Computed values

crystal	symmetry	system	method	result	experiment
InGa2BN4	No. 8	-	DFT-PBEsol	energy of formation -0.31 eV/atom	-
NiAs-type MgSe	P63/mmc	-	DFT-PBE	volume 20.9 Å³/atom	-
Ge2Sn4S3Se3	No. 10	-	DFT-PBEsol	mean distance from the Ge site to its 6 nearest neighbours 2.772 Å	-
Ni2PtPd	No. 123	-	MACE-MPA-0 (machine-learned potential)	energy of formation -0.03 eV/atom	-
Ta6O13	No. 12	+1.6% (001) biaxial strain	DFT-PBE	density of states within about 0.4 eV of the Fermi level 0.296 states/eV per atom; mean in-plane stress, positive in tension 5.976 GPa	-
B2NP	P-6m2	-	DFT (LDA)	lowest optical phonon at the zone centre (negative if imaginary) -299.6 cm⁻¹	-
calcium sulfate (CaSO4)	No. 216	-	DFT-PBE	energy of formation -2.09 eV/atom	CaSO4 (Cmcm): formation enthalpy -1434 kJ/mol (high-temperature oxide melt solution calorimetry)
Na2OsBr6	No. 225	-	DFT-r2SCAN	volume 29.4 Å³/atom	-
ScAlN2	P-6m2	-	r2SCAN0	calculated smallest direct gap 3.873 eV	-
TiMoCu	F-43m	-	EAM (force field)	elastic constant C11 93.12 GPa; elastic constant C12 97.03 GPa; elastic constant C44 -4.26 GPa	-
TiSn2	No. 140	at the lattice parameters of MnSn2	DFT-PBEsol	mean distance to the nearest neighbour 2.732 Å; mean distance from the Ti site to its 10 nearest neighbours 2.747 Å	-
Nb3W3C5	No. 8	-	DFT-PBE	density of states within about 0.4 eV of the Fermi level 0.418 states/eV per atom	-